Computed values

When LaNi3Ga2 in P6/mmm, hexagonal is calculated with r2SCAN meta-GGA, the interband imaginary permittivity ε″ at 3 eV is 12 and the interband imaginary permittivity ε″ at 5 eV is 8.1.

When GaAl2SnSe6 in C2/c, monoclinic is calculated with r2SCAN+rVV10, the ΔEf is -0.69 eV/atom.

We ran r2SCAN+SOC on CaMgF4 in C2/c and found that its hole-band spin splitting is 0.00 meV, its valence-band linear Rashba/Dresselhaus spin-splitting coefficient is 0.00 eV Å, its spin-orbit-induced spin splitting in the conduction band is 0.00 meV and its spin-splitting coefficient αCB is 0.00 eV Å.

When TaNb2Fe in I4/mmm is calculated with r2SCAN+SOC, the magnetocrystalline anisotropy coefficient is 1.84 MJ/m³ and the MCA energy is 0.75 meV per magnetic atom.

We ran HSE06 hybrid DFT on YbCuBi in P6_3/mmc, hexagonal and found that its calculated electronic band gap is 0.00 eV.

When Ni3Ga2Al2 in R-3m, rhombohedral is calculated with r2SCAN meta-GGA, the spectral extent of optical hyperbolicity is 0.00 eV and the absorptive part ε2 of the interband dielectric function averaged from 800 to 2500 nm is 28.

When Ag2Ga4Al3 in C2/m, monoclinic is calculated with r2SCAN meta-GGA, the number of 3p electrons per aluminum atom in filled states is 2.1 and the centre of gravity of the occupied Al 3p states with respect to the Fermi energy is -4.43 eV.

We ran r2SCAN+rVV10 on CsBe2GaCl6 in C2/c, monoclinic and found that its occupied Cl 3p band center relative to the valence band maximum is -2.01 eV.

We ran r2SCAN+U on Cs3Ag2PuCl9 in P-3m1, trigonal and found that its number of 5p electrons per cesium atom in filled states is 6.0, its centre of gravity of the occupied Cs 5p states with respect to the Fermi energy is -7.51 eV, its number of 4d electrons per silver atom in filled states is 9.8, its centre of gravity of the occupied Ag 4d states with respect to the Fermi energy is -2.52 eV, its number of 6d electrons per plutonium atom in filled states is 2.1 and its number of 5f electrons per plutonium atom in filled states is 5.0.

We ran r2SCAN+rVV10 shifted to the HSE06 gap on C11H20AuClN4O in P-1, triclinic and found that its refractive index at 589 nm for light polarized at 29° to a is 1.66, its refractive index at 589 nm in a direction 35° from the b axis is 1.83 and its index of refraction at 589 nm for light polarized 52° from the c-axis is 1.88.

When Mg2MnTaO6 in P21/m is calculated with r2SCAN+U, the mean Bader atomic volume of magnesium is 5.0 Å^3, the mean Bader atomic volume of manganese is 8.0 Å^3, the mean Bader atomic volume of tantalum is 8.7 Å^3 and the mean Bader atomic volume of oxygen is 12.9 Å^3.

We ran r2SCAN+U on SrEuVO2Br2 in I4mm, tetragonal and found that its Eu quadrupolar coupling constant CQ (absolute value) is 198 MHz, its highest pure quadrupole resonance frequency of europium is 59.3 MHz, its electric field gradient Vzz at V is 11.7 ×10²¹ V/m², its ηQ(V) is 0.00, its V quadrupolar coupling constant CQ (absolute value) is 14.7 MHz and its highest pure quadrupole resonance frequency of vanadium is 3.15 MHz.

We ran r2SCAN meta-GGA on MnNiZn2 in Fm-3m, cubic and found that its manganese 3d density of states at the Fermi energy per eV per manganese atom is 0.39, its nickel 3d density of states at the Fermi energy per eV per nickel atom is 0.44 and its zinc 3d density of states at the Fermi energy per eV per zinc atom is 0.008.

When Sc3Mg2Al in P-3m1, trigonal is calculated with r2SCAN meta-GGA, the interband imaginary permittivity ε″ at 0.5 eV is 15, the interband imaginary permittivity ε″ at 0.75 eV is 15, the interband imaginary permittivity ε″ at 1 eV is 16, the interband imaginary permittivity ε″ at 1.25 eV is 23, the interband imaginary permittivity ε″ at 1.5 eV is 30 and the interband imaginary permittivity ε″ at 2 eV is 20.

We ran r2SCAN meta-GGA on MgAg3Zn8 in P3m1, trigonal and found that its density of states at the Fermi level is 0.20 per eV per atom.

We ran r2SCAN meta-GGA on HfMo2 in P6_3/mmc, hexagonal and found that its Bader partial charge averaged over Hf sites is 1.41 e and its Bader partial charge averaged over Mo sites is -0.70 e.

When Hf2RhPt in Pmc2_1, orthorhombic is calculated with r2SCAN meta-GGA, the hafnium 5d density of states at the Fermi energy per eV per hafnium atom is 0.98, the rhodium 4d density of states at the Fermi energy per eV per rhodium atom is 0.26 and the platinum 5d density of states at the Fermi energy per eV per platinum atom is 0.15.

When Cs2SrH2F2 in I4/mmm is calculated with r2SCAN+rVV10, the in-plane (ab) electron effective mass is 0.55 m₀ and the effective electron mass in the c direction is 0.65 m₀.

We ran r2SCAN+rVV10 on Tl2YAcS4 in P2/m and found that its effective mass mn* for electrons 2° away from [101] is 0.73 m₀, its b-axis electron effective mass is 1.6 m₀ and its effective mass mn* for electrons 2° away from [10−1] is 1.8 m₀.

When Cu3TiTe3Se in R3m, rhombohedral is calculated with r2SCAN+rVV10, the modulus of rigidity (G) is 12.4 GPa, the Young's modulus E is 33.3 GPa, the negative ratio of transverse to axial strain is 0.34, the density is 5.99 g/cm³, the hydrostatic bulk modulus is 34.8 GPa and the universal anisotropy index A^U is 1.2.

When Sr2PaCl8 in C2/m is calculated with r2SCAN+rVV10, the effective mass mn* for electrons 25° away from [101] is 5.7 m₀, the b-axis electron effective mass is 11 m₀ and the effective mass mn* for electrons 15° away from [10−1] is 20 m₀.

When RbBa2Bi3O9 in P-3m1, trigonal is calculated with r2SCAN meta-GGA, the calculated E_gap with SO coupling is 0.00 eV.

We ran r2SCAN meta-GGA on Zr2TiGa2 in P4/mbm, tetragonal and found that its number of 4d electrons per zirconium atom in filled states is 3.1, its centre of gravity of the occupied Zr 4d states with respect to the Fermi energy is -1.45 eV, its number of 3d electrons per titanium atom in filled states is 2.7, its centre of gravity of the occupied Ti 3d states with respect to the Fermi energy is -0.86 eV, its number of 4s electrons per gallium atom in filled states is 1.1 and its centre of gravity of the occupied Ga 4s states with respect to the Fermi energy is -6.52 eV.

When YCuSbO in P4/nmm is calculated with r2SCAN meta-GGA, the plasma energy is 4.26 eV, the root-mean-square Fermi velocity is 8.19 ×10⁵ m/s, the product of electrical resistivity ρ and carrier mean free path λ is 23.3 ×10⁻¹⁶ Ω m², the minimum plasma frequency is 0.46 eV, the maximum plasma frequency is 5.20 eV and the figure of merit ρλ along the optimal transport axis is 15.6 ×10⁻¹⁶ Ω m².

When Sr2CuAgAs2 in P-6m2, hexagonal is calculated with r2SCAN meta-GGA, the CBM effective mass is 0.06 m₀.

When ScHfFe2 in P4/mmm is calculated with r2SCAN meta-GGA, the absolute value of the spin moment μS at the Fe site (SOC included) is 2.13 Bohr magnetons.

When Ca5Ag2Cd in I4/mcm, tetragonal is calculated with r2SCAN meta-GGA, the 11 component of the elastic stiffness tensor in Voigt notation is 47.1 GPa, the 12 component of the elastic stiffness tensor in Voigt notation is 23.5 GPa, the 13 component of the elastic stiffness tensor in Voigt notation is 23.7 GPa, the 33 component of the elastic stiffness tensor in Voigt notation is 39.2 GPa, the 44 component of the elastic stiffness tensor in Voigt notation is 17.3 GPa and the 66 component of the elastic stiffness tensor in Voigt notation is 18.2 GPa.

When AgGe4Te5 in I4/mmm, tetragonal is calculated with r2SCAN+rVV10, the density of states at the Fermi energy including spin-orbit interaction is 0.29 per eV per atom.

When MnNi6Al in P4/mmm, tetragonal is calculated with r2SCAN meta-GGA, the first-neighbor distance r(Ni–Al) is 2.49 Å, the closest Ni–Ni contact distance is 2.49 Å and the first-neighbor distance r(Mn–Ni) is 2.51 Å.

When FeBr2·4H2O in P21/c is calculated with r2SCAN+U+rVV10, the c-axis hole effective mass is 4.2 m₀ and the hole effective mass along [010] is 9.6 m₀.

We ran r2SCAN shifted to the HSE06 gap on β-europium orthosilicate and found that its RI at 589 nm (along c) is 2.00, its index of refraction for b-polarized light (589 nm) is 2.04 and its refractive index at 589 nm normal to the bc plane is 2.05. In experiments on it, the refractive index is 1.893 (at 589 nm, middle principal value, 295 K, interference microscopy on immersed wedges) and the refractive index is 1.886 (at 589 nm, least principal value, 295 K, interference microscopy on immersed wedges).

When Ti5Si2P2 in Cmce, orthorhombic is calculated with r2SCAN meta-GGA, the mean Bader atomic volume of titanium is 10.4 Å^3, the mean Bader atomic volume of silicon is 19.6 Å^3 and the mean Bader atomic volume of phosphorus is 21.8 Å^3.